DFT results

crystal; symmetry; theory; result; experiment
trigonal Mg₂Ti₄C₃O₃; P3̄m1, No. 164; DFT-PBEsol; "phonon-limited resistivity at 300 K along the best direction 16.65 μΩ cm; ratio of the highest to the lowest resistivity by direction 609.74; phonon-limited resistivity at 77 K by Ziman's formula 1.18 μΩ cm; rise of the phonon-limited resistivity with temperature at 300 K 0.496 % per K; Drude lifetime of the electrons at 300 K 20.2 fs; plasma energy in PBEsol 3.12 eV"; -
hexagonal YGa₂; P6/mmm, No. 191; DFT (r2SCAN); "phonon-limited resistivity at 300 K along the best direction 23.10 μΩ cm; ratio of the highest to the lowest resistivity by direction 2.00; phonon-limited resistivity at 77 K by Ziman's formula in r2SCAN 5.55 μΩ cm; rise of the phonon-limited resistivity with temperature at 300 K in r2SCAN 0.348 % per K; Drude lifetime of the electrons at 300 K in r2SCAN 7.7 fs; plasma energy in r2SCAN 4.78 eV"; -
orthorhombic PaRhGa₂; Cmcm, No. 63; DFT-PBEsol; "phonon-limited resistivity at 300 K along the best direction 34.05 μΩ cm; ratio of the highest to the lowest resistivity by direction 2.50; phonon-limited resistivity at 77 K by Ziman's formula 9.45 μΩ cm; rise of the phonon-limited resistivity with temperature at 300 K 0.35 % per K; Drude lifetime of the electrons at 300 K 28.4 fs; plasma energy in PBEsol 1.84 eV"; -
hexagonal Hf₂TlC; P6₃/mmc, No. 194; DFT-PBEsol; "phonon-limited resistivity at 300 K along the best direction 8.31 μΩ cm; ratio of the highest to the lowest resistivity by direction 5.90; resistivity at 300 K of a square wire 8 nm wide 18.9 μΩ cm"; -
tetragonal ThOs₂Si₂; I4/mmm, No. 139; DFT (r2SCAN); phonon-limited resistivity at 300 K along the best direction 13.74 μΩ cm; -
rhombohedral PtTe; R3̄m, No. 166; DFT (r2SCAN); "phonon-limited resistivity at 300 K along the best direction 18.37 μΩ cm; ratio of the highest to the lowest resistivity by direction 4.64; phonon-limited resistivity at 77 K by Ziman's formula in r2SCAN 5.19 μΩ cm; rise of the phonon-limited resistivity with temperature at 300 K in r2SCAN 0.345 % per K; Drude lifetime of the electrons at 300 K in r2SCAN 9.6 fs; plasma energy in r2SCAN 4.52 eV"; -
tetragonal CsCu₄SeS₂; P4/mmm, No. 123; DFT-PBEsol; "phonon-limited resistivity at 300 K along the best direction 48.33 μΩ cm; ratio of the highest to the lowest resistivity by direction 6.45; resistivity at 300 K of a square wire 8 nm wide 74.2 μΩ cm"; -
orthorhombic Y₂Ni₂Ga; Immm, No. 71; DFT (r2SCAN); phonon-limited resistivity at 300 K along the best direction 18.50 μΩ cm; -
Zr2Be2GeSi; P-6m2; DFT-PBEsol; "phonon-limited resistivity at 300 K along the best direction 15.79 μΩ cm; ratio of the highest to the lowest resistivity by direction 1.19; phonon-limited resistivity at 77 K by Ziman's formula 1.60 μΩ cm; rise of the phonon-limited resistivity with temperature at 300 K 0.42 % per K; Drude lifetime of the electrons at 300 K 62.1 fs; plasma energy in PBEsol 2.11 eV"; -
tetragonal CaMg₂Pt₂; P4/mmm, No. 123; DFT-PBEsol; "phonon-limited resistivity at 300 K along the best direction 7.26 μΩ cm; ratio of the highest to the lowest resistivity by direction 1.06"; -
trigonal Ti₃Mo₂Zn; P3̄m1, No. 164; DFT-PBEsol; "phonon-limited resistivity at 300 K along the best direction 45.25 μΩ cm; ratio of the highest to the lowest resistivity by direction 1.14; phonon-limited resistivity at 77 K by Ziman's formula 6.17 μΩ cm; rise of the phonon-limited resistivity with temperature at 300 K 0.37 % per K; Drude lifetime of the electrons at 300 K 8.0 fs; plasma energy in PBEsol 3.61 eV"; -
cubic TiTaRu₂; Fm3̄m, No. 225; DFT-PBEsol; "phonon-limited resistivity at 300 K along the best direction 38.02 μΩ cm; ratio of the highest to the lowest resistivity by direction 1.00; phonon-limited resistivity at 77 K by Ziman's formula 5.92 μΩ cm; rise of the phonon-limited resistivity with temperature at 300 K 0.36 % per K; Drude lifetime of the electrons at 300 K 5.0 fs; plasma energy in PBEsol 5.05 eV"; -
hexagonal La₂Al₂I; P6₃/mmc, No. 194; DFT-PBEsol; "phonon-limited resistivity at 300 K along the best direction 23.65 μΩ cm; ratio of the highest to the lowest resistivity by direction 4.71; phonon-limited resistivity at 77 K by Ziman's formula 5.90 μΩ cm; rise of the phonon-limited resistivity with temperature at 300 K 0.35 % per K; Drude lifetime of the electrons at 300 K 19.1 fs; plasma energy in PBEsol 2.83 eV"; -
hexagonal LaAlSi; P6₃/mmc, No. 194; DFT-PBEsol; "phonon-limited resistivity at 300 K along the best direction 25.37 μΩ cm; ratio of the highest to the lowest resistivity by direction 1.57; phonon-limited resistivity at 77 K by Ziman's formula 4.02 μΩ cm; rise of the phonon-limited resistivity with temperature at 300 K 0.38 % per K; Drude lifetime of the electrons at 300 K 26.9 fs; plasma energy in PBEsol 2.51 eV"; LaAlSi (I41md): plasma energy 1.49 eV (single crystal, 295 K, infrared reflectivity)
tetragonal NiPtCuAl; P4/nmm, No. 129; DFT-PBEsol; "phonon-limited resistivity at 300 K along the best direction 4.96 μΩ cm; ratio of the highest to the lowest resistivity by direction 1.33; phonon-limited resistivity at 77 K by Ziman's formula 0.96 μΩ cm; rise of the phonon-limited resistivity with temperature at 300 K 0.364 % per K; Drude lifetime of the electrons at 300 K 28.3 fs; plasma energy in PBEsol 5.39 eV"; -
BaPdSb; P-6m2; DFT (r2SCAN); "phonon-limited resistivity at 300 K along the best direction 20.37 μΩ cm; ratio of the highest to the lowest resistivity by direction 13.77; phonon-limited resistivity at 77 K by Ziman's formula in r2SCAN 6.36 μΩ cm; rise of the phonon-limited resistivity with temperature at 300 K in r2SCAN 0.34 % per K; Drude lifetime of the electrons at 300 K in r2SCAN 9.5 fs; plasma energy in r2SCAN 4.17 eV"; -